Calculated properties

When WMoO4 in Cmmm is calculated with DFT (r2SCAN), the density of electronic states g(E) within roughly 0.2 eV on either side of the Fermi level is 0.287 states/eV per atom.

When the (100) surface of NiCu5 in C2/m (8.2 Å film) is calculated with DFT-LDA (remark: doubtful: it includes the strain energy of another functional's geometry), the surface energy is 1.9 J/m^2.

We ran SCAN on a B-on-C substitution (B<sub>C</sub>) (site 1 of 2) in ordered Sn<sub>0.25</sub>Si<sub>0.75</sub>C in R3m ((111) biaxial strain ε<sub>∥</sub> = -0.5% (ordered-cell indexing), 1 of 16 sublattice sites) (remark: doubtful: the moment doesn't fit the electron count, so bands are partly filled on this k-mesh) and found that its net spin magnetisation per cell is 0.717 μB and its largest local spin magnetic moment μ<sub>spin</sub> is 0.146 μB.

When Mg0.5Zn0.5O (alloy, P63mc) is measured, the band gap is 4.5 eV (film). We ran DFT (PBE) on the ordered Mg<sub>0.5</sub>Zn<sub>0.5</sub>O (11-20) surface in P3m1 (8.2 Å thin film) and found that its computed band-gap energy is 2.1 eV.